Relaxed structures from a DFT study of interstitial Pd in RuSi (P213)

They can include metastable forms and reference structures, such as a clean host or a free molecule. Learned potentials proposed many of the starting structures, and made any amorphous part.

A periodic cell (PdRu80Si80, charge -1, atomic moments summing to 1 μB), relaxed in r2SCAN:
161
Lattice="4.7051 9.4102 9.4102 9.4102 -4.7051 9.4102 4.7051 9.4102 -9.4102" pbc="T T T"
Ru 6.483 8.809 -6.487
Si 5.099 7.462 -5.12
Ru 7.659 11.152 -5.14
Si 7.453 8.959 -4.257
Si 7.482 13.731 -4.228
Ru 5.267 5.274 -4.142
Ru 5.255 9.982 -4.147
Ru 4.142 7.64 -2.947
Ru 8.853 7.62 -2.91
Ru 8.871 12.335 -2.887
Si 6.635 6.648 -2.767
Si 6.65 11.349 -2.761
Si 4.258 5.113 -1.959
Si 8.979 5.112 -1.941
Si 9.005 9.833 -1.933
Si 9.002 14.546 -1.933
Ru 6.483 4.158 -1.775
Ru 6.502 8.861 -1.8
Ru 11.197 8.868 -1.775
Ru 12.181 6.447 -0.62
Ru 7.611 6.511 -0.569
Ru 7.62 11.205 -0.559
Si 5.154 2.728 -0.415
Si 5.16 7.524 -0.39
Si 9.812 7.466 -0.422
Si 9.823 12.192 -0.416
Si 7.486 4.29 0.408
Si 12.158 4.261 0.393
Si 7.476 9.007 0.412
Si 12.158 9.05 0.439
Si 7.468 13.704 0.416
Ru 0.524 0.49 0.487
Pd 1.686 3.025 0.647
Si 3.012 4.716 0.56
Ru 9.93 5.237 0.561
Ru 5.303 5.291 0.577
Ru 5.275 9.976 0.567
Ru 9.962 9.985 0.565
Ru 9.968 14.693 0.554
Ru 4.215 2.843 1.82
Ru 8.829 2.897 1.786
Ru 4.139 7.639 1.819
Ru 8.842 7.622 1.779
Ru 13.436 7.59 1.827
Ru 8.844 12.334 1.787
Ru 8.829 17.025 1.8
Si 6.622 1.932 1.942
Si 11.28 6.624 1.949
Si 6.647 11.352 1.941
Si 11.342 11.366 1.935
Si 11.351 16.032 1.938
Si 6.643 6.67 1.951
Si 1.83 1.682 2.323
Si 13.655 5.124 2.724
Si 4.315 0.436 2.756
Si 4.285 5.089 2.819
Si 8.975 5.099 2.766
Si 8.991 9.824 2.764
Si 13.706 9.814 2.759
Si 8.993 14.538 2.762
Ru 11.183 4.133 2.901
Ru 6.496 4.153 2.926
Ru 11.177 8.839 2.911
Ru 6.5 8.858 2.925
Ru 11.192 13.568 2.916
Ru 7.62 1.795 4.139
Ru 12.313 1.787 4.134
Ru 7.616 6.492 4.132
Ru 7.62 11.199 4.138
Ru 12.333 11.192 4.118
Ru 12.294 6.486 4.156
Ru 12.32 15.911 4.153
Si 5.14 2.756 4.299
Si 9.814 2.772 4.287
Si 5.119 7.486 4.301
Si 9.822 7.452 4.27
Si 14.492 7.488 4.286
Si 9.832 12.167 4.259
Si 14.518 12.187 4.294
Si 7.465 -0.397 5.11
Si 7.467 4.295 5.121
Si 12.168 4.288 5.103
Si 7.468 8.996 5.127
Si 12.19 8.992 5.104
Si 7.471 13.707 5.134
Si 12.164 13.704 5.118
Ru 9.961 5.247 5.246
Ru 9.992 9.96 5.228
Ru 5.294 0.563 5.285
Ru 9.957 0.579 5.257
Ru 5.262 5.274 5.269
Ru 5.255 9.99 5.271
Ru 14.676 9.99 5.287
Ru 14.663 14.675 5.261
Ru 8.898 12.316 6.439
Ru 8.83 -1.776 6.457
Ru 8.842 2.923 6.493
Ru 4.141 7.629 6.501
Ru 8.866 7.577 6.465
Ru 13.569 7.613 6.486
Ru 13.524 12.329 6.485
Si 6.597 -2.743 6.6
Si 11.36 1.945 6.623
Si 6.642 1.952 6.648
Si 6.657 6.618 6.635
Si 11.364 6.617 6.626
Si 16.057 11.347 6.645
Si 6.678 11.354 6.612
Si 11.336 11.358 6.629
Si 9.086 9.73 7.38
Ru 11.268 -0.518 7.54
Si 9.028 0.469 7.475
Si 8.992 5.131 7.453
Si 13.703 5.125 7.455
Si 13.698 9.817 7.466
Ru 6.498 4.165 7.615
Ru 11.194 4.173 7.589
Ru 6.51 8.794 7.564
Ru 11.243 8.815 7.595
Ru 15.907 8.847 7.623
Ru 15.87 13.516 7.612
Si 9.398 -1.798 8.743
Ru 7.8 11.021 8.674
Ru 7.594 1.83 8.846
Ru 12.379 1.938 8.814
Ru 7.635 6.498 8.849
Ru 12.344 6.492 8.845
Ru 12.322 11.193 8.832
Ru 17.023 11.195 8.851
Si 9.8 2.843 8.988
Si 5.109 7.494 8.99
Si 9.838 7.478 9.002
Si 14.536 7.47 8.996
Si 14.51 12.164 8.991
Si 7.461 4.309 9.82
Si 12.181 4.304 9.818
Si 7.469 8.958 9.786
Si 12.208 8.983 9.806
Ru 9.92 0.689 9.954
Ru 9.983 5.284 9.969
Ru 10.029 9.914 9.959
Ru 14.672 9.967 9.97
Ru 8.827 2.962 11.197
Ru 8.836 7.624 11.215
Ru 13.557 7.614 11.204
Si 16.041 11.343 11.345
Si 11.327 1.968 11.392
Si 11.351 6.646 11.352
Si 8.995 5.14 12.178
Si 13.703 5.126 12.185
Si 13.698 9.82 12.177
Ru 11.192 4.156 12.329
Ru 11.202 8.84 12.328
Ru 15.905 8.85 12.329
Ru 11.235 -0.506 12.432
Ru 12.325 1.824 13.582
Ru 12.315 6.495 13.554
Si 9.817 7.477 13.7
Si 14.528 7.47 13.68
Si 12.167 4.294 14.539
Si 13.713 5.102 16.907

A periodic cell (PdRu36Si36), relaxed in r2SCAN with forces of up to 0.11 eV/Å left:
73
Lattice="0 -4.7051 -9.4102 -9.4102 0 4.7051 -4.7051 9.4102 0" pbc="T T T"
Si -2.471 -1.066 -8.927
Ru -5.25 2.967 -7.627
Si -2.76 -2.891 -7.354
Si -2.966 2.193 -7.437
Si -5.082 -4.272 -6.677
Si -5.104 0.394 -6.661
Si -5.079 5.171 -6.66
Ru -7.54 -0.549 -6.527
Ru -7.591 4.157 -6.488
Ru -2.972 -0.662 -6.385
Ru -11.218 1.975 -5.455
Ru -6.44 -2.906 -5.279
Ru -6.406 1.815 -5.315
Ru -1.752 -2.942 -5.216
Si -4.278 -1.986 -5.073
Si -8.974 -1.879 -5.094
Si -8.973 2.773 -5.107
Si -4.243 2.805 -5.098
Si -6.478 -0.418 -4.344
Si -1.91 -0.402 -4.269
Si -11.287 4.298 -4.313
Si -6.598 4.276 -4.291
Ru -8.781 -4.118 -4.179
Ru -8.584 0.558 -4.205
Ru -4.127 0.574 -4.131
Ru -8.787 5.258 -4.126
Ru -4.11 5.27 -4.131
Pd -10.959 0.659 -3.382
Ru -9.909 -1.867 -2.854
Ru -5.215 -1.827 -2.898
Ru -5.234 2.904 -2.909
Ru -5.207 7.623 -2.928
Si -7.425 -2.767 -2.769
Si -2.711 1.937 -2.807
Si -7.443 1.999 -2.773
Ru -9.869 2.999 -2.845
Si -7.415 6.65 -2.773
Si -5.082 0.389 -1.942
Si -5.078 5.133 -1.93
Si -9.755 5.162 -1.91
Ru -7.498 -0.587 -1.758
Ru -2.861 -0.558 -1.825
Ru -2.868 4.12 -1.804
Ru -12.295 4.247 -1.772
Ru -7.543 4.19 -1.763
Si -9.541 0.419 -1.732
Ru -1.731 1.726 -0.595
Ru -6.504 1.781 -0.582
Si -4.39 2.707 -0.563
Ru -6.463 6.55 -0.566
Ru -11.223 1.811 -0.547
Ru -11.143 6.5 -0.539
Si -8.95 -1.963 -0.433
Si -8.988 2.809 -0.424
Si -8.931 7.473 -0.425
Si -4.234 7.521 -0.441
Si -6.59 -0.391 0.428
Si -11.309 4.308 0.441
Si -6.587 4.337 0.426
Si -6.609 8.983 0.378
Ru -8.817 0.584 0.548
Ru -4.09 0.558 0.507
Ru -4.202 5.285 0.52
Ru -8.802 5.272 0.585
Ru -5.219 2.882 1.734
Ru -9.919 7.661 1.744
Ru -9.917 2.92 1.796
Si -12.137 6.707 1.833
Si -7.422 1.968 1.916
Si -7.445 6.673 1.926
Si -9.761 0.404 2.737
Si -9.792 5.117 2.828
Ru -12.261 8.944 2.855

A periodic cell (PdRu36Si36, charge +4, net moment 2 μB), relaxed in HSE06 with forces of up to 0.14 eV/Å left:
73
Lattice="0 -4.7051 -9.4102 -9.4102 0 4.7051 -4.7051 9.4102 0" pbc="T T T"
Ru -5.266 2.906 -7.65
Si -2.819 -2.804 -7.454
Si -5.052 -4.382 -6.732
Si -5.114 0.402 -6.695
Ru -7.568 -0.548 -6.55
Si -5.171 5.055 -6.624
Ru -2.922 -0.585 -6.477
Ru -7.593 4.122 -6.514
Ru -6.312 -3.075 -5.427
Si -9.463 -1.665 -5.413
Ru -1.797 -2.933 -5.268
Ru -11.197 1.786 -5.266
Ru -6.443 1.847 -5.326
Si -4.238 -1.992 -5.106
Si -9.013 2.815 -5.126
Si -4.271 2.758 -5.092
Si -1.924 -0.432 -4.281
Si -6.358 -0.119 -4.272
Si -11.342 4.246 -4.33
Si -6.624 4.273 -4.292
Ru -8.869 -4.205 -4.174
Si -11.394 -0.366 -4.228
Ru -8.879 0.654 -4.16
Pd -7.786 -1.722 -4.057
Ru -4.106 0.554 -4.144
Ru -8.802 5.22 -4.137
Ru -4.137 5.257 -4.119
Ru -10.055 -1.859 -2.874
Ru -5.258 -1.842 -2.9
Ru -9.997 2.918 -2.908
Ru -5.265 2.903 -2.911
Ru -5.271 7.599 -2.909
Si -12.18 1.91 -2.761
Si -2.78 1.93 -2.784
Si -7.472 6.601 -2.757
Si -7.476 1.949 -2.744
Si -7.634 -3.064 -2.379
Si -9.836 0.425 -1.931
Si -5.101 0.39 -1.92
Si -9.786 5.095 -1.933
Si -5.105 5.094 -1.933
Ru -2.921 -0.615 -1.816
Ru -12.341 4.081 -1.766
Ru -7.609 4.111 -1.773
Ru -2.901 4.12 -1.767
Ru -7.63 -0.581 -1.715
Ru -6.495 1.748 -0.569
Ru -1.844 1.702 -0.618
Ru -11.198 1.759 -0.566
Ru -6.481 6.464 -0.574
Ru -11.15 6.433 -0.493
Si -9.036 -1.929 -0.356
Si -8.996 2.745 -0.446
Si -4.296 2.736 -0.446
Si -8.969 7.438 -0.427
Si -4.294 7.474 -0.446
Si -11.362 4.256 0.427
Si -6.62 4.276 0.415
Si -6.638 8.925 0.365
Si -6.64 -0.434 0.45
Ru -4.122 0.524 0.525
Ru -8.835 0.571 0.576
Ru -8.82 5.255 0.558
Ru -4.135 5.277 0.556
Ru -9.98 2.908 1.736
Ru -5.228 2.895 1.731
Ru -9.952 7.576 1.775
Si -7.425 1.932 1.897
Si -7.447 6.626 1.905
Si -12.173 6.617 1.95
Si -9.826 5.189 2.702
Si -9.806 0.371 2.758
Ru -12.308 8.805 2.886

A periodic cell (PdRu36Si36, charge +3, net moment 1 μB), relaxed in HSE06 with forces of up to 0.12 eV/Å left:
73
Lattice="0 -4.7051 -9.4102 -9.4102 0 4.7051 -4.7051 9.4102 0" pbc="T T T"
Ru -5.262 2.906 -7.648
Si -2.821 -2.795 -7.457
Si -5.043 -4.378 -6.731
Si -5.123 0.397 -6.689
Si -5.149 5.083 -6.658
Ru -2.937 -0.583 -6.471
Ru -7.578 -0.539 -6.549
Ru -7.586 4.123 -6.52
Ru -6.312 -3.103 -5.411
Si -9.468 -1.669 -5.402
Ru -1.79 -2.935 -5.274
Ru -11.198 1.784 -5.272
Ru -6.441 1.851 -5.325
Si -4.247 -1.998 -5.102
Si -9.012 2.818 -5.126
Si -4.271 2.762 -5.096
Si -1.926 -0.436 -4.284
Si -11.341 4.227 -4.344
Si -6.615 4.272 -4.303
Ru -8.856 -4.202 -4.185
Si -11.402 -0.364 -4.235
Si -6.356 -0.091 -4.233
Ru -8.882 0.661 -4.161
Pd -7.779 -1.69 -4.074
Ru -4.105 0.553 -4.135
Ru -8.79 5.21 -4.139
Ru -4.139 5.253 -4.12
Ru -5.243 -1.86 -2.894
Ru -10.073 -1.825 -2.89
Ru -10.001 2.915 -2.908
Ru -5.27 2.899 -2.911
Ru -5.277 7.595 -2.918
Si -12.183 1.911 -2.758
Si -2.785 1.933 -2.781
Si -7.473 6.605 -2.761
Si -7.488 1.95 -2.734
Si -7.504 -3.071 -2.449
Si -9.84 0.406 -1.923
Si -5.104 0.371 -1.906
Si -9.78 5.093 -1.934
Si -5.112 5.093 -1.934
Ru -2.917 -0.612 -1.807
Ru -12.338 4.088 -1.771
Ru -7.608 4.11 -1.769
Ru -2.913 4.12 -1.768
Ru -7.63 -0.581 -1.702
Ru -6.496 1.747 -0.566
Ru -1.852 1.706 -0.618
Ru -11.202 1.76 -0.567
Ru -6.482 6.466 -0.573
Ru -11.154 6.425 -0.482
Si -9.03 -1.945 -0.378
Si -9 2.744 -0.437
Si -4.303 2.733 -0.442
Si -8.968 7.438 -0.421
Si -4.298 7.471 -0.445
Si -11.371 4.251 0.425
Si -6.626 4.274 0.418
Si -6.637 8.937 0.379
Si -6.648 -0.431 0.455
Ru -4.124 0.527 0.526
Ru -8.843 0.573 0.58
Ru -8.82 5.256 0.56
Ru -4.139 5.274 0.56
Ru -9.988 2.91 1.742
Ru -5.24 2.896 1.735
Ru -9.952 7.581 1.776
Si -7.435 1.926 1.923
Si -12.172 6.615 1.945
Si -7.446 6.631 1.903
Si -9.833 5.185 2.702
Si -9.813 0.368 2.76
Ru -12.317 8.793 2.878

A periodic cell (PdRu36Si36, charge +2), relaxed in HSE06:
73
Lattice="0 -4.7051 -9.4102 -9.4102 0 4.7051 -4.7051 9.4102 0" pbc="T T T"
Ru -5.26 2.903 -7.646
Si -2.827 -2.789 -7.451
Si -5.042 -4.379 -6.731
Si -5.127 0.396 -6.688
Si -5.144 5.094 -6.679
Ru -7.581 -0.526 -6.553
Ru -2.949 -0.582 -6.464
Ru -7.585 4.122 -6.521
Ru -6.297 -3.108 -5.402
Si -9.482 -1.659 -5.392
Ru -1.787 -2.94 -5.271
Ru -11.195 1.782 -5.277
Ru -6.436 1.854 -5.322
Si -4.24 -2.006 -5.097
Si -9.008 2.818 -5.123
Si -4.266 2.764 -5.093
Si -11.333 4.229 -4.353
Si -1.927 -0.437 -4.283
Si -6.611 4.269 -4.307
Ru -8.851 -4.208 -4.196
Si -11.402 -0.36 -4.238
Si -6.349 -0.098 -4.241
Ru -8.881 0.667 -4.163
Pd -7.786 -1.674 -4.093
Ru -4.104 0.553 -4.127
Ru -8.783 5.2 -4.139
Ru -4.14 5.252 -4.118
Ru -5.228 -1.881 -2.895
Ru -10.093 -1.815 -2.889
Ru -10.004 2.912 -2.908
Ru -5.272 2.898 -2.91
Ru -5.279 7.592 -2.923
Si -12.179 1.912 -2.756
Si -2.788 1.935 -2.781
Si -7.474 6.606 -2.76
Si -7.491 1.946 -2.727
Si -7.465 -3.063 -2.479
Si -5.115 0.345 -1.901
Si -9.834 0.381 -1.916
Si -9.782 5.092 -1.937
Si -5.114 5.092 -1.934
Ru -2.913 -0.61 -1.8
Ru -12.338 4.095 -1.774
Ru -7.608 4.11 -1.77
Ru -2.917 4.122 -1.77
Ru -7.63 -0.572 -1.693
Ru -1.856 1.707 -0.62
Ru -11.199 1.761 -0.568
Ru -6.494 1.751 -0.562
Ru -6.48 6.466 -0.573
Ru -11.163 6.425 -0.479
Si -9.031 -1.952 -0.391
Si -9 2.744 -0.43
Si -4.303 2.731 -0.443
Si -8.973 7.435 -0.425
Si -4.298 7.47 -0.442
Si -11.374 4.254 0.423
Si -6.633 4.273 0.418
Si -6.633 8.946 0.386
Si -6.656 -0.425 0.456
Ru -4.124 0.53 0.527
Ru -8.844 0.575 0.59
Ru -8.821 5.256 0.556
Ru -4.137 5.274 0.561
Ru -9.991 2.914 1.745
Ru -5.245 2.897 1.735
Ru -9.952 7.585 1.774
Si -7.444 1.931 1.944
Si -12.171 6.615 1.94
Si -7.447 6.636 1.9
Si -9.832 5.188 2.7
Si -9.815 0.364 2.766
Ru -12.322 8.786 2.879

A periodic cell (PdRu36Si36, charge +1, net moment 1 μB), relaxed in HSE06 with forces of up to 0.11 eV/Å left:
73
Lattice="0 -4.7051 -9.4102 -9.4102 0 4.7051 -4.7051 9.4102 0" pbc="T T T"
Ru -5.266 2.895 -7.644
Si -2.826 -2.783 -7.458
Si -5.04 -4.386 -6.73
Si -5.131 0.389 -6.685
Si -5.15 5.093 -6.687
Ru -7.568 -0.523 -6.561
Ru -2.949 -0.577 -6.462
Ru -7.587 4.12 -6.521
Ru -6.297 -3.106 -5.416
Si -9.477 -1.683 -5.387
Ru -1.786 -2.941 -5.278
Ru -11.191 1.784 -5.279
Ru -6.439 1.862 -5.312
Si -4.249 -2.005 -5.105
Si -9.006 2.814 -5.113
Si -4.27 2.767 -5.088
Si -1.929 -0.432 -4.287
Si -11.343 4.24 -4.348
Si -6.609 4.274 -4.31
Ru -8.866 -4.219 -4.196
Si -11.399 -0.356 -4.244
Si -6.363 -0.1 -4.245
Pd -7.78 -1.693 -4.094
Ru -4.11 0.551 -4.124
Ru -8.882 0.663 -4.143
Ru -8.778 5.203 -4.141
Ru -4.143 5.253 -4.12
Ru -5.229 -1.887 -2.894
Ru -10.096 -1.798 -2.895
Ru -10.008 2.921 -2.909
Ru -5.27 2.899 -2.906
Ru -5.28 7.598 -2.927
Si -12.185 1.92 -2.758
Si -2.792 1.941 -2.784
Si -7.469 6.609 -2.766
Si -7.483 1.945 -2.729
Si -7.479 -3.061 -2.468
Si -5.119 0.334 -1.9
Si -9.83 0.39 -1.916
Si -9.78 5.097 -1.938
Si -5.11 5.092 -1.933
Ru -2.917 -0.614 -1.797
Ru -12.342 4.097 -1.772
Ru -7.607 4.108 -1.774
Ru -2.912 4.128 -1.771
Ru -7.635 -0.572 -1.691
Ru -1.869 1.708 -0.623
Ru -11.202 1.765 -0.565
Ru -6.489 1.752 -0.564
Ru -6.478 6.462 -0.578
Ru -11.163 6.424 -0.476
Si -9.031 -1.954 -0.39
Si -8.998 2.747 -0.429
Si -4.301 2.729 -0.443
Si -8.976 7.433 -0.425
Si -4.297 7.469 -0.432
Si -11.375 4.256 0.428
Si -6.631 4.271 0.413
Si -6.632 8.948 0.385
Si -6.655 -0.422 0.456
Ru -4.127 0.523 0.528
Ru -8.845 0.58 0.591
Ru -8.818 5.257 0.552
Ru -4.134 5.272 0.56
Ru -9.988 2.918 1.748
Ru -5.236 2.892 1.73
Ru -9.951 7.581 1.774
Si -7.439 1.934 1.938
Si -12.169 6.615 1.94
Si -7.445 6.63 1.904
Si -9.804 5.185 2.713
Si -9.808 0.366 2.774
Ru -12.32 8.784 2.876

A periodic cell (PdRu36Si36), relaxed in HSE06:
73
Lattice="0 -4.7051 -9.4102 -9.4102 0 4.7051 -4.7051 9.4102 0" pbc="T T T"
Ru -5.263 2.904 -7.655
Si -2.816 -2.756 -7.469
Si -5.026 -4.385 -6.731
Si -5.131 0.392 -6.68
Si -5.159 5.106 -6.71
Ru -7.55 -0.522 -6.567
Ru -2.943 -0.559 -6.46
Ru -7.579 4.133 -6.527
Ru -6.306 -3.104 -5.452
Si -9.378 -1.831 -5.383
Ru -1.778 -2.928 -5.292
Ru -11.173 1.787 -5.282
Ru -6.433 1.891 -5.317
Si -4.269 -1.985 -5.115
Si -8.996 2.821 -5.109
Si -4.267 2.788 -5.091
Si -11.372 -0.361 -4.279
Si -1.927 -0.414 -4.293
Si -11.351 4.262 -4.349
Si -6.601 4.296 -4.321
Ru -8.877 -4.203 -4.216
Si -6.379 -0.033 -4.188
Ru -8.771 5.222 -4.152
Pd -7.709 -1.691 -4.063
Ru -4.109 0.569 -4.122
Ru -8.854 0.681 -4.108
Ru -4.142 5.269 -4.13
Ru -5.205 -1.876 -2.881
Ru -10.085 -1.764 -2.911
Ru -5.27 2.916 -2.906
Ru -10.008 2.95 -2.914
Ru -5.28 7.612 -2.932
Si -12.179 1.936 -2.766
Si -2.79 1.963 -2.79
Si -7.467 6.625 -2.772
Si -7.482 1.976 -2.721
Si -7.542 -3.034 -2.415
Si -9.781 5.126 -1.952
Si -5.108 0.344 -1.888
Si -9.826 0.413 -1.928
Si -5.106 5.107 -1.94
Ru -2.909 -0.6 -1.792
Ru -12.342 4.116 -1.78
Ru -7.608 4.128 -1.777
Ru -2.909 4.148 -1.783
Ru -7.631 -0.554 -1.678
Ru -1.885 1.733 -0.627
Ru -11.198 1.786 -0.567
Ru -6.48 1.771 -0.564
Ru -6.47 6.471 -0.583
Ru -11.154 6.432 -0.467
Si -9.033 -1.932 -0.383
Si -4.294 2.745 -0.447
Si -8.996 2.768 -0.425
Si -8.969 7.438 -0.426
Si -4.287 7.472 -0.433
Si -11.371 4.268 0.432
Si -6.622 4.285 0.412
Si -6.63 8.965 0.383
Si -6.646 -0.409 0.462
Ru -4.124 0.53 0.53
Ru -8.844 0.594 0.59
Ru -8.81 5.265 0.553
Ru -4.118 5.28 0.557
Ru -5.217 2.901 1.724
Ru -9.982 2.929 1.756
Ru -9.94 7.584 1.776
Si -7.424 1.948 1.913
Si -12.153 6.613 1.941
Si -7.441 6.635 1.907
Si -9.803 0.373 2.775
Si -9.759 5.163 2.751
Ru -12.313 8.781 2.865

A periodic cell (PdRu36Si36, charge -1, net moment 1 μB), relaxed in HSE06:
73
Lattice="0 -4.7051 -9.4102 -9.4102 0 4.7051 -4.7051 9.4102 0" pbc="T T T"
Ru -5.261 2.911 -7.667
Si -2.825 -2.765 -7.467
Si -5.031 -4.383 -6.727
Si -5.136 0.391 -6.679
Si -5.163 5.113 -6.715
Ru -7.542 -0.532 -6.568
Ru -2.946 -0.564 -6.456
Ru -7.582 4.135 -6.532
Ru -6.311 -3.101 -5.446
Si -9.393 -1.836 -5.375
Ru -1.786 -2.932 -5.274
Ru -11.185 1.797 -5.282
Ru -6.413 1.905 -5.316
Si -4.271 -1.987 -5.111
Si -8.995 2.824 -5.11
Si -4.26 2.79 -5.088
Si -11.351 4.263 -4.351
Si -11.36 -0.361 -4.276
Si -1.927 -0.416 -4.295
Si -6.603 4.289 -4.321
Ru -8.868 -4.205 -4.227
Si -6.39 -0.021 -4.187
Pd -7.728 -1.675 -4.052
Ru -4.109 0.569 -4.121
Ru -8.868 0.698 -4.125
Ru -8.774 5.219 -4.146
Ru -4.144 5.271 -4.131
Ru -5.208 -1.876 -2.884
Ru -10.114 -1.809 -2.908
Ru -5.268 2.917 -2.9
Ru -10.011 2.954 -2.916
Ru -5.277 7.613 -2.936
Si -12.18 1.937 -2.766
Si -2.794 1.968 -2.798
Si -7.466 6.623 -2.773
Si -7.48 1.964 -2.72
Si -7.553 -3.026 -2.407
Si -9.781 5.126 -1.95
Si -5.111 0.345 -1.886
Si -9.81 0.386 -1.941
Si -5.105 5.108 -1.942
Ru -2.914 -0.609 -1.794
Ru -12.344 4.117 -1.775
Ru -7.609 4.126 -1.777
Ru -2.908 4.157 -1.784
Ru -7.579 -0.54 -1.662
Ru -1.901 1.731 -0.646
Ru -11.19 1.776 -0.578
Ru -6.474 1.791 -0.555
Ru -6.467 6.468 -0.586
Ru -11.152 6.422 -0.464
Si -9.033 -1.927 -0.407
Si -4.285 2.745 -0.445
Si -8.997 2.767 -0.425
Si -8.971 7.432 -0.427
Si -4.282 7.472 -0.437
Si -11.373 4.268 0.434
Si -6.618 4.281 0.413
Si -6.632 8.967 0.377
Si -6.637 -0.401 0.469
Ru -4.13 0.524 0.53
Ru -8.841 0.596 0.59
Ru -8.803 5.263 0.559
Ru -4.117 5.279 0.56
Ru -5.21 2.901 1.729
Ru -9.988 2.931 1.755
Ru -9.94 7.583 1.778
Si -7.42 1.948 1.913
Si -12.154 6.615 1.938
Si -7.431 6.633 1.91
Si -9.803 0.374 2.777
Si -9.753 5.163 2.763
Ru -12.315 8.786 2.859

A periodic cell (PdRu36Si36, charge -2), relaxed in HSE06 with forces of up to 0.17 eV/Å left:
73
Lattice="0 -4.7051 -9.4102 -9.4102 0 4.7051 -4.7051 9.4102 0" pbc="T T T"
Ru -5.285 2.872 -7.648
Si -2.77 -2.739 -7.482
Si -5.105 0.417 -6.66
Si -5.136 5.076 -6.67
Si -5.038 -4.259 -6.638
Ru -2.945 -0.573 -6.465
Ru -7.602 -0.505 -6.534
Ru -7.578 4.129 -6.548
Ru -6.556 -2.888 -5.454
Ru -1.756 -2.922 -5.323
Ru -11.167 1.753 -5.32
Ru -6.48 1.772 -5.265
Si -8.973 -1.957 -5.182
Si -4.326 -1.993 -5.065
Si -8.919 2.772 -5.093
Si -4.339 2.692 -5.047
Si -11.217 4.042 -4.703
Si -11.347 -0.408 -4.334
Si -6.617 -0.428 -4.333
Si -1.943 -0.419 -4.307
Si -6.547 4.271 -4.342
Ru -8.898 -4.183 -4.194
Ru -8.818 0.575 -4.177
Ru -8.651 5.157 -4.183
Ru -4.111 0.568 -4.103
Ru -4.186 5.253 -4.104
Pd -11.05 5.415 -3.078
Ru -5.307 7.613 -2.96
Ru -10.015 -1.751 -2.949
Ru -9.947 2.853 -2.888
Ru -5.273 2.885 -2.888
Si -7.746 -2.406 -2.81
Ru -5.222 -1.638 -2.821
Si -2.735 1.951 -2.777
Si -7.491 6.708 -2.804
Si -12.186 1.942 -2.747
Si -7.478 1.921 -2.735
Si -9.875 0.467 -1.98
Si -5.072 0.467 -1.903
Si -5.114 5.101 -1.928
Ru -2.858 -0.523 -1.772
Ru -7.709 -0.439 -1.76
Ru -2.916 4.139 -1.802
Ru -7.514 4.08 -1.709
Si -9.421 5.237 -1.707
Ru -12.484 3.998 -1.636
Ru -1.767 1.83 -0.59
Ru -6.472 6.496 -0.598
Ru -11.204 1.759 -0.542
Ru -6.462 1.764 -0.533
Ru -11.279 6.529 -0.509
Si -8.987 -1.941 -0.392
Si -9.012 2.751 -0.43
Si -4.277 2.772 -0.412
Si -4.314 7.482 -0.43
Si -9.037 7.553 -0.429
Si -6.677 -0.412 0.418
Si -11.381 4.299 0.415
Si -6.6 4.336 0.441
Si -6.603 9.022 0.402
Ru -4.098 5.283 0.544
Ru -8.868 0.596 0.586
Ru -4.1 0.587 0.565
Ru -8.823 5.323 0.568
Ru -5.261 2.945 1.752
Ru -9.968 2.958 1.761
Ru -9.958 7.658 1.77
Si -7.476 1.992 1.857
Si -12.16 6.617 1.872
Si -7.453 6.655 1.939
Si -9.789 5.131 2.744
Si -9.843 0.394 2.765
Ru -12.372 8.772 2.804

A periodic cell (PdRu36Si36, net moment 2 μB), relaxed in HSE06:
73
Lattice="0 -4.7051 -9.4102 -9.4102 0 4.7051 -4.7051 9.4102 0" pbc="T T T"
Ru -5.3 2.878 -7.639
Si -2.77 -2.734 -7.486
Si -5.055 -4.263 -6.674
Si -5.107 0.428 -6.674
Si -5.152 5.076 -6.667
Ru -2.928 -0.554 -6.489
Ru -7.606 -0.54 -6.518
Ru -7.594 4.138 -6.507
Ru -6.505 -2.9 -5.41
Ru -1.767 -2.913 -5.321
Ru -11.173 1.758 -5.317
Ru -6.489 1.77 -5.27
Si -8.994 -1.96 -5.182
Si -4.31 -1.94 -5.125
Si -8.934 2.741 -5.126
Si -4.347 2.688 -5.047
Si -11.203 4.049 -4.703
Si -11.354 -0.408 -4.328
Si -6.613 -0.411 -4.338
Si -1.936 -0.414 -4.315
Si -6.571 4.283 -4.315
Ru -8.897 -4.183 -4.187
Ru -8.822 0.569 -4.165
Ru -8.704 5.225 -4.164
Ru -4.117 0.554 -4.117
Ru -4.192 5.256 -4.103
Pd -11.055 5.373 -3.023
Ru -5.295 7.627 -2.955
Si -7.73 -2.397 -2.876
Ru -10.006 -1.754 -2.95
Ru -5.228 -1.681 -2.876
Ru -9.934 2.859 -2.902
Ru -5.271 2.883 -2.889
Si -12.182 1.944 -2.751
Si -2.742 1.949 -2.783
Si -7.446 6.701 -2.799
Si -7.47 1.917 -2.74
Si -9.856 0.466 -1.963
Si -5.087 0.45 -1.914
Si -5.109 5.104 -1.921
Ru -7.679 -0.46 -1.761
Ru -2.889 -0.536 -1.775
Ru -2.912 4.137 -1.803
Ru -7.519 4.09 -1.723
Si -9.401 5.283 -1.676
Ru -12.502 4.001 -1.634
Ru -1.775 1.814 -0.592
Ru -6.479 6.5 -0.591
Ru -11.204 1.766 -0.548
Ru -6.467 1.767 -0.538
Ru -11.253 6.529 -0.496
Si -8.988 -1.944 -0.402
Si -9.008 2.752 -0.429
Si -4.281 2.771 -0.421
Si -9.014 7.543 -0.402
Si -4.314 7.489 -0.424
Si -6.67 -0.414 0.423
Si -11.386 4.302 0.427
Si -6.598 4.326 0.437
Si -6.61 9.014 0.398
Ru -4.109 5.289 0.537
Ru -8.863 0.592 0.573
Ru -4.101 0.586 0.565
Ru -8.814 5.306 0.589
Ru -9.969 2.947 1.761
Ru -5.255 2.941 1.758
Ru -9.953 7.649 1.78
Si -7.468 1.976 1.871
Si -12.166 6.621 1.876
Si -7.459 6.664 1.94
Si -9.842 0.402 2.755
Si -9.799 5.111 2.756
Ru -12.365 8.791 2.806
